Compound	Space group	Method	Mean plasma energy ħω_p [eV]	lab value
GaCu3Te4	Pmn2_1, No. 31	r2SCAN, from the Fermi surface	3.06	-
CuS	F-43m, No. 216	r2SCAN, from the Fermi surface	5.91	CuS (P63/mmc): plasma energy = 4.5 eV (nanostructure, Drude fit)
Bi3Sb4	R-3m, No. 166	r2SCAN+D4, from the Fermi surface	10.01	-
PdTe4	Pmna	r2SCAN+rVV10, from the Fermi surface	3.00	-
Hf2Si3	Pmmn, No. 59	r2SCAN+rVV10, from the Fermi surface	3.96	-
antifluorite Be2Si	-	r2SCAN, from the Fermi surface	3.18	-
HfSe	P-6m2, No. 187	r2SCAN, from the Fermi surface	0.99	-
Sn3RhTc2Pa3	C2/m, No. 12	r2SCAN, from the Fermi surface	1.86	-
Ga4Au4Cs	I4/m, No. 87	r2SCAN, from the Fermi surface	3.54	-
Sn5In6	I4/mmm, No. 139	r2SCAN, from the Fermi surface	8.62	-
Sn2GaGe2	I-4, No. 82	r2SCAN+rVV10, from the Fermi surface	7.52	-
CdIn5O8	F-43m	r2SCAN+rVV10, from the Fermi surface	2.93	-